| Compound | Symmetry | System | Method | Remark | Result | measured |
|---|---|---|---|---|---|---|
| bcc tantalum metal | - | - | LDA | - | N(E) within ~0.4 eV of EF 1.250 states/eV per atom | - |
| rhombohedral Sb2SeTe2 | R3m, no. 160 | two-dimensional (2D) nanosheet, 1 ML | r2SCAN+D4 | - | me* 0.12 m_e | - |
| NaBiS2 | R-3m | (11-20) surface, 8.0 Å film | HSE06@PBE | - | CBM depth below vacuum 2.70 eV | - |
| tetragonal ordered K0.5Na1.5Se | P-4m2, no. 115 | - | SevenNet-l3i5+D3(BJ) (machine-learned potential) | - | K0 25 GPa | - |
| hexagonal MoTaC2 | P-6m2, no. 187 | neutral Mo monovacancy (V_{Mo}), 36-atom host supercell, chemical potentials taken from the elemental phases | PET-OMat-S (machine-learned potential) | - | E_form 6.41 eV | - |
| orthorhombic NiCo3Si8 | Cmmm, no. 65 | neutral Co monovacancy (V_{Co}) (site 1 of 2), 24-atom host supercell, chemical potentials taken from the elemental phases | AM05 | doubtful: it includes the strain energy of another functional's geometry | E_form 2.92 eV | - |
| monoclinic MoW2S6 | Cm, no. 8 | two-dimensional (2D) nanosheet, 1 ML | HSE06@PBE | - | VBM depth below vacuum 5.96 eV | - |
| trigonal ordered Na1.5Li1.5Sb | P3m1, no. 156 | (11-20) face, 10.1-Å-thick slab | GGA-PBE | - | surface energy per unit area 0.30 J m-2 | - |
| WN | P63mc | (10-10) surface, 7.5 Å film | r²SCAN | doubtful: the cells may differ in a second way, such as a distortion that only some of them made, so their differences needn't come from the stated change | work function Φ 4.36 eV | WN (phase not stated): work function 5 eV (capacitor top electrode material) |
| monoclinic AlIn4PAs4 | Cm, no. 8 | neutral interstitial Al (Al_{i}), 30 atoms/cell | WC | doubtful | M_tot per cell 0.458 Bohr magnetons; maximum atom-resolved spin moment 0.065 Bohr magnetons | - |
| ZrSi2-type hafnium digermanide | - | (001) face, 9.4-Å-thick slab | MACE-MPA-0 (machine-learned potential) | - | surface energy per unit area 1.37 J m-2 | - |
| wurtzite gallium(III) phosphide | - | (10-10) face, 10.1-Å-thick slab | HSE06@PBE | - | theoretical Eg 2.17 eV | GaP (wurtzite, P63mc): band gap 2.13 eV (nanostructure, 4 K) |
| orthorhombic CrB (chromium monoboride) | Cmcm, no. 63 | - | LDA | - | N(E) within ~0.4 eV of EF 0.707 states/eV per atom | - |
| monoclinic TiSiO4 (titanium orthosilicate) | P2/c, no. 13 | N substitutional on O (N_{O}) (next to 2 Si and 1 Ti), N doping level: 12.5% | SCAN | - | M_tot per cell 1 Bohr magnetons; maximum atom-resolved spin moment 0.590 Bohr magnetons | - |
| hexagonal ordered ZnS0.5Se0.5 | P6_3mc, no. 186 | (10-10) face, 3.4-Å-thick slab | HSEsol | - | theoretical minimum vertical band gap 3.304 eV | - |
| rhombohedral Cr2Se2Te | R3m, no. 160 | - | rev-vdW-DF2 | - | lattice constant a 3.680 Å; length of lattice vector c 27.22 Å; ρ 6.078 g/cm^3; average nearest-neighbor distance 2.585 Å; mean layer spacing 9.073 Å | - |